At the HISS level, a BeCN2(100) slab (I-4m2, No. 119) (slab thickness = 11.8 Å) shows a calculated lowest direct bandgap of 6.076 eV.

According to HSE, a Cs2CuAuI6(100) slab (I4/mmm, No. 139) (slab thickness = 8.1 Å) has a calculated lowest direct bandgap of 1.886 eV.

According to rVV10, a nanosheet of UO2F2 (R-3m, No. 166) (2 ML) has a calculated lowest direct bandgap of 2.287 eV.

According to HSE, a double perovskite Sr2YTaO6(010) slab (slab thickness = 5.9 Å) has a calculated lowest direct bandgap of 4.399 eV. When bulk Sr2YTaO6 (P21/c) is measured, the optical gap is 4.7 eV (at room temperature, from the onset of optical absorption).

According to HSEsol, the (110) surface of ZnSe (P42/mnm) (12.1 Å film) (remark: doubtful: the cell's symmetry or starting geometry may have kept it from a lower structure) has a calculated lowest direct bandgap of 0.684 eV. As measured, bulk ZnSe (F-43m) has a band gap of 2.6 eV (0 K).

At the r²SCAN level, an Yb2OS2(010) slab (P21/c, No. 14) (slab thickness = 6.7 Å) (remark: 4f levels left out) shows a calculated lowest direct bandgap of 2.803 eV.

At the r²SCAN+D3(BJ)-ATM+SOC level, ordered InSe0.5S0.5 (Pmn21, No. 31) shows a calculated lowest direct bandgap of 1.059 eV.

At the HSE06+D3(BJ) level, a nanosheet of LaAt3 (Cmcm, No. 63) (1-layer) shows a calculated lowest direct bandgap of 2.602 eV and a directional harmonic mean hole mass ⟨1/m_h*⟩⁻¹ of 0.407 m_0.

At the GGA-PBEsol level, a Cd2HgTe3(010) slab (Imm2, No. 44) (slab thickness = 13.8 Å) shows a calculated lowest direct bandgap of 0.797 eV.

According to HSE, the (100) surface of MgZn2Te3 (I-4m2) (10.9 Å film) has a calculated lowest direct bandgap of 2.699 eV.

At the HSE level, a film, in (11-20) orientation, of ordered Ga0.25Al0.75P0.75As0.25 (ca. 10 Å thick, in the ordered crystal's own setting) shows a calculated lowest direct bandgap of 2.513 eV.

At the HISS level, a nanosheet of CdI2 (R-3m, No. 166) (1-layer) shows a calculated lowest direct bandgap of 4.045 eV and a directional harmonic mean hole mass ⟨1/m_h*⟩⁻¹ of 0.636 m_0. In experiments on CdI2 (P63mc), the smallest direct gap is 3.8 eV (at an unstated temperature, by optical reflectivity, on a single crystal).